First-principles data

* olivine-type Cd₂GeO₄: revPBE lattice parameter a 11.518 Å, b lattice parameter 6.738 Å, c lattice constant 5.315 Å; vs observed: a = 11.12, b = 6.57, c = 5.19 Å (diffraction, on the paper's own axes)
* scheelite-type BaMoO4 (I41/a): B3LYP lattice parameter a 5.682 Å, c lattice constant 12.956 Å; vs observed: a = 5.585, c = 12.829 Å (powder XRD)
* AlB2-type NbB2 (P6/mmm): r²SCAN-L lattice parameter a 3.100 Å, c lattice constant 3.340 Å; vs observed: a = 3.086, c = 3.318 Å (AlB2 type)
* spinel MgCr₂O₄: PBE0 lattice parameter a 8.323 Å; vs observed: a = 8.32 Å (H1_1 (spinel type), diffraction)
* scheelite-type HfGeO₄: rVV10 lattice parameter a 4.924 Å, c lattice constant 10.664 Å; vs observed: a = 4.85, c = 10.5 Å (scheelite)
* half-Heusler TiCoSn: PBE0 lattice parameter a 5.995 Å; vs observed: a = 5.997 Å (diffraction)
* F12 H24 N6 O12 S3 Sb4 (#143): HSE06+D3 lattice parameter a 16.992 Å, c lattice constant 7.475 Å; vs observed: a = 16.993, c = 7.514 Å (trigonal, single crystal, 153 K, X-ray diffraction)
* Cd1 Cs2 Ge3 S8 (#19): r²SCAN+D3 lattice parameter a 7.437 Å, b lattice parameter 12.415 Å, c lattice constant 17.128 Å; vs observed: a = 7.419, b = 12.51, c = 17.084 Å (293 K, diffraction, on the paper's own axes)